Benchmark for C6H9N3O5 (P-1)

Volume. Measurements give 9.26 Å³/atom (120 K, diffraction). Calculations give 8.78 Å³/atom with r2SCAN+rVV10.